* chalcopyrite AgGaS₂ (I4̄2d, tetragonal): r2SCAN (remark: without LO-TO splitting) highest-frequency Γ mode without LO–TO splitting 359 cm-1; vs experimental value: highest zone-centre phonon = 368 cm⁻¹ (a transverse E mode)
* rhombohedral BiSbTe₃ (R3m, rhombohedral): HSE03 calculated direct band gap 0.243 eV
* monoclinic ordered Si₀.₂₅Ge₀.₇₅O₂ (C2, monoclinic): PBEsol average volume per atom 14.7 Å3/atom
* trigonal ordered ZnS₀.₅Se₀.₅ (P3m1, trigonal): rev-vdW-DF2 average volume per atom 23.8 Å3/atom
* tetragonal Ba₃PbHf₂O₉ (P4/mmm, tetragonal): MACE-MPA-0 (machine-learned potential) Voigt–Reuss–Hill shear modulus 78.57 GPa, VRH-averaged elastic modulus E 197.2 GPa, elastic constant C11 256.9 GPa, elastic constant C12 76.68 GPa, elastic constant C13 74.12 GPa, elastic constant C33 243.1 GPa
* hexagonal GaGe (P6₃/mmc, hexagonal): PBEsol E_f 0.12 eV per atom
* Ga6AlAs7 (R3m): PBEsol average volume per atom 22.7 Å3/atom
* monoclinic FeNbSe₄ (Cm, monoclinic): PBE+D3(BJ) cell length a 12.65 Å, cell parameter along the b axis 3.376 Å, unit-cell edge length c 5.571 Å, theoretical density 6.555 g/cm3, mean nearest-neighbour distance 2.439 Å, ∠(a, c) of the conventional cell 98.44 °
* NbW2Mo (Pm), at 4 GPa: PBE average volume per atom 16.2 Å3/atom
* rhombohedral LaSb₂NiO₆ (R3, rhombohedral), at p = 7.5 GPa: CHGNet 0.3.0 (machine-learned potential) average volume per atom 13.1 Å3/atom
* tetragonal CsO₂, +2% biaxial strain parallel to (001), zero out-of-plane strain: LDA density of electronic states g(E) within roughly 0.2 eV on either side of the Fermi level 2.112 states/eV per atom, mean Fermi velocity ⟨v_F⟩ 1.047 10⁵ m/s, ΔE vs. the undeformed cell 4.084 meV per atom, average of the two in-plane principal stresses (tension taken as positive) 1.408 GPa
* monoclinic AgGaSSe (Pm, monoclinic), under biaxial strain of -1.5% in the (010) plane: PBE+D3(BJ) average volume per atom 18.6 Å3/atom
* orthorhombic HfPdSi (Pnma, orthorhombic), at p = 10 GPa: LDA average volume per atom 14.7 Å3/atom; vs experimental value: HfPdSi (Pnma) at ambient pressure: volume = 16.05 Å³/atom (diffraction)
* cubic Mn₂Ta₂O₇ (Fd3̄m, cubic), under biaxial strain of +0.8% in the (001) plane: PBE (remark: not the ground state) average volume per atom 12.7 Å3/atom
* orthorhombic ordered HgS₀.₈Se₀.₂ (Imm2, orthorhombic): Stillinger-Weber (force field) min. optical phonon freq. at Γ (imag. as negative) 43.27 cm-1
* MgNiO2 (R-3m): PBE highest spin moment of any atom 1.551 μ_B